Benchmark for double perovskite Ba2YSbO6

Static dielectric constant
- calculated, r2SCAN+rVV10: 20.6
- calculated, DFT (PBEsol): 26.39
- calculated, r2SCAN+D3(BJ): 20.87
- calculated, DFT (r2SCAN): 21.7
- calculated, hybrid DFT (HSE06): 23.6
- expt.: 25 (cubic)

Lattice constant a
- calculated, hybrid DFT (HSE06): 8.414 Å
- calculated, DFT (r2SCAN): 8.434 Å
- calculated, DFT (PBEsol): 8.398 Å
- expt.: 8.403 Å